According to r²SCAN+rVV10, Nb2Se3 in P-62c has a calculated band gap of 0.00 eV. Measurements on Nb2Se3 (P21/m) find a band gap of 0 eV (a metal, no gap).
At the hybrid DFT (HSE06) level, Li$_{15}$GdCO$_7$ in Cm shows a calculated band gap of 2.84 eV.